hybrid DFT (HSE06) gives Al$_{2}$PtCa in Cmcm a V/N of 20.0 Å³ per atom.
DFT (LDA) gives Pt$_{2}$USi$_{2}$ in I4/mmm a V/N of 16.2 Å³ per atom. When Pt2USi2 (P4/nmm) is measured, the volume is 17.07 Å³/atom (diffraction).
DFT (r2SCAN) gives MoCr$_{2}$WHf$_{2}$ in C2/m a V/N of 16.3 Å³ per atom.
DFT (r2SCAN) predicts that In2GaS in Cmcm has a V/N of 22.5 Å³ per atom.
MACE-MPA-0 (machine-learned potential) gives CsNaBi2Ti4O12 in Amm2 a V/N of 14.7 Å³ per atom.
PET-OMat-S (machine-learned potential) gives Ru$_{3}$Mn in Pmmn a V/N of 13.1 Å³ per atom.
DFT (PBEsol) predicts that ZnCoHfSc in P4mm (AFM, alternating (100) planes) has a V/N of 16.3 Å³ per atom.
DFT (LDA) gives SnNi$_{5}$P in P4/mmm a V/N of 11.7 Å³ per atom.
PET-OMat-S (machine-learned potential) predicts that Co$_{4}$Mn$_{3}$ in I4/mmm has a V/N of 11.6 Å³ per atom.
DFT (PBEsol) gives W2C in P-31m (-0.8% uniaxial strain along [0001]) a V/N of 12.3 Å³ per atom.
HSE06+D3(BJ) gives TiSb$_{4}$ in Ibam a V/N of 22.8 Å³ per atom.
DFT (r2SCAN) gives In$_{2}$Ba$_{3}$O$_{5}$Se in P4/mmm a V/N of 19.0 Å³ per atom.
BEEF-vdW gives GeSi$_{5}$ in P2/c (+3% (001) biaxial strain) a V/N of 21.7 Å³ per atom.
MACE-MPA-0 (machine-learned potential) predicts that HfSi2O6 in C222 has a V/N of 17.1 Å³ per atom.
DFT (PBEsol) predicts that MgCdSn2O4 in Cmmm has a V/N of 13.7 Å³ per atom.
PET-MAD-S 1.6 (machine-learned potential) gives PtB in Cmcm a V/N of 10.9 Å³ per atom. When PtB (P63/mmc) is measured, the volume is 9.91 Å³/atom (diffraction).
MACE-MPA-0 (machine-learned potential) gives Nb$_{2}$CrCN$_{2}$ in P$\bar{3}$m1 a V/N of 10.2 Å³ per atom.
DFT (r2SCAN) gives VTlS$_{2}$O$_{8}$ in C2/m a V/N of 14.5 Å³ per atom.
HSE06+D3 predicts that C$_{16}$H$_{8}$N$_{2}$ in P$\bar{1}$ (at 1.5 GPa) has a V/N of 9.5 Å³ per atom. Measurements on C16H8N2 (P-1) at ambient pressure find a volume of 10.40 Å³/atom (293 K, diffraction).
DFT (PBEsol) gives SnCu$_{2}$BaGe in I4mm (-1.2% (001) biaxial strain) a V/N of 21.0 Å³ per atom.
DFT (r2SCAN) predicts that Ba2MgBi2 in Cmc21 (-2.4% uniaxial strain along [010]) has a V/N of 40.1 Å³ per atom.
EAM (force field) predicts that Ni$_{2}$CoTa in I4/mmm has a V/N of 12.0 Å³ per atom.
MACE-MPA-0 (machine-learned potential) predicts that Al$_{3}$NiPdPtZr$_{3}$ in P$\bar{6}$2m has a V/N of 17.3 Å³ per atom.
DFT (PBEsol) predicts that K$_{2}$GeI$_{6}$ in I4/m has a V/N of 37.2 Å³ per atom.